Q: What does PET-OMAD-S (machine-learned potential) give for Ca₂CdSi (Fm3̄m) (remark: without LO-TO splitting)?
A: The top optical phonon is 194 cm-1.

Q: What does LDA give for BaSnTe (P6̄m2) (remark: doubtful: it relaxed to a cell whose proportions differ from the given one's by over 8%; without LO-TO splitting)?
A: The top optical phonon is 98 cm-1.

Q: What does r²SCAN give for Hf4Mn (I4/m) (remark: without LO-TO splitting)?
A: The top optical phonon is 220 cm-1.

Task: estimate the HSE06+D3(BJ) result for NbOClBr₂ (C2) (uniaxial strain ε = -1.6% along [100]) (remark: without LO-TO splitting).
Answer: top optical phonon 701 cm-1

Task: estimate the r²SCAN result for AgCuSc₂Se₄ (I4̄2m) (remark: without LO-TO splitting).
Answer: top optical phonon 274 cm-1

Q: What does PBEsol give for Rb₂KTlI₄ (P2/m) (uniaxial strain ε = -1.2% along [100]) (remark: without LO-TO splitting)?
A: The top optical phonon is 108 cm-1.

Q: What does LDA give for K₂AuCuSe₂ (C2/m) (remark: without LO-TO splitting)?
A: The top optical phonon is 330 cm-1.

Task: estimate the HSE12s result for Al₄SbBi₃ (P4̄3m) (remark: without LO-TO splitting).
Answer: top optical phonon 331 cm-1

Task: estimate the HSE06 result for LuGaF₆ (R3̄) (remark: without LO-TO splitting).
Answer: top optical phonon 650 cm-1

Q: What does r²SCAN give for Ge₄CuSSe₄ (R3m) (remark: doubtful: it relaxed to a cell whose proportions differ from the given one's by over 8%; without LO-TO splitting)?
A: The top optical phonon is 340 cm-1.

Q: What does LDA give for cubic perovskite CaTiO₃ (remark: without LO-TO splitting)?
A: The top optical phonon is 618 cm-1.

Q: What does PBEsol give for Y2SnTe4 (C2/m) (remark: without LO-TO splitting)?
A: The top optical phonon is 178 cm-1.

Task: estimate the r²SCAN result for Tl3TeBr (C2/m) (-1.5% biaxial strain in the (100) plane) (remark: without LO-TO splitting).
Answer: top optical phonon 105 cm-1

Q: What does r²SCAN give for Bi2WO6 (Aea2) (remark: without LO-TO splitting)?
A: The top optical phonon is 990 cm-1.
Experiment gives Bi2WO6 (orthorhombic Aurivillius, Pca21) a highest zone-centre phonon of 816 cm⁻¹ (powder, 300 K, Raman).

Q: What does PBEsol give for In (P63/mmc) (started as P63/mmc) (remark: without LO-TO splitting)?
A: The top optical phonon is 118 cm-1.

Task: estimate the r²SCAN result for ordered Cd₀.₇₅Hg₀.₂₅S (P4̄3m) (remark: without LO-TO splitting).
Answer: top optical phonon 285 cm-1

Q: What does LDA give for Cu3AgCl4 (I-42m) (-1.6% biaxial strain in the (001) plane) (remark: without LO-TO splitting)?
A: The top optical phonon is 268 cm-1.

Q: What does PBEsol give for In2Ga3PAs4 (R3m) (remark: without LO-TO splitting)?
A: The top optical phonon is 351 cm-1.

Q: What does HISS give for YSc₂Al₆ (P6/mmm) (remark: without LO-TO splitting)?
A: The top optical phonon is 433 cm-1.

Q: What does LDA give for Ga₄SnSb₂Te (I4̄2m) (under 4 GPa pressure) (remark: without LO-TO splitting)?
A: The top optical phonon is 260 cm-1.

Q: What does r²SCAN give for ordered BaRhSi₁.₅Ge₁.₅ (C2) (uniaxial strain ε = -2.25% along [001]) (remark: without LO-TO splitting)?
A: The top optical phonon is 342 cm-1.

Q: What does PBEsol give for VIrCo (P63/mmc) (-0.75% biaxial strain in the (0001) plane) (remark: without LO-TO splitting)?
A: The top optical phonon is 318 cm-1.

Task: estimate the PET-OMAD-S (machine-learned potential) result for Ta₂W (I4/mmm) (remark: without LO-TO splitting).
Answer: top optical phonon 171 cm-1

Q: What does HSE06 give for alpha-quartz GeO2 (P3121) (-3% biaxial strain in the (0001) plane) (remark: without LO-TO splitting)?
A: The top optical phonon is 966 cm-1.
When unstrained GeO2 (P3121) is measured, the highest zone-centre phonon is 960 cm⁻¹ (Raman).

Q: What does PBEsol give for CdLa₂SiO₆ (R3̄) (remark: without LO-TO splitting)?
A: The top optical phonon is 713 cm-1.

Task: estimate the SevenNet-0 (machine-learned potential) result for Ba₂Rh₂Zn (R3̄m) (remark: doubtful: it relaxed to a cell whose proportions differ from the given one's by over 8%; without LO-TO splitting).
Answer: top optical phonon 220 cm-1

Task: estimate the PET-OMAD-S (machine-learned potential) result for VAl₅ (P6₃22) (remark: without LO-TO splitting).
Answer: top optical phonon 390 cm-1

Task: estimate the r²SCAN+rVV10 result for GeSb4Se7 (P-3m1) (+3% shear strain between [1-100] and [0001]) (remark: without LO-TO splitting).
Answer: top optical phonon 212 cm-1

Q: What does PET-MAD-S 1.6 (machine-learned potential) give for Ti₅Pt₃ (Cmmm) (remark: without LO-TO splitting)?
A: The top optical phonon is 293 cm-1.

Q: What does r²SCAN give for PbSnSe₂ (P4/mmm) (-0.8% (001) biaxial strain) (remark: without LO-TO splitting)?
A: The top optical phonon is 90 cm-1.

Task: estimate the r²SCAN result for Heusler TiFe₂Sn ([001], [110] shear strain component = +5.4%) (remark: without LO-TO splitting).
Answer: top optical phonon 289 cm-1

Q: What does r²SCAN give for PbCdSTe (Cm) (in the PbGeSTe lattice) (remark: without LO-TO splitting)?
A: The top optical phonon is 247 cm-1.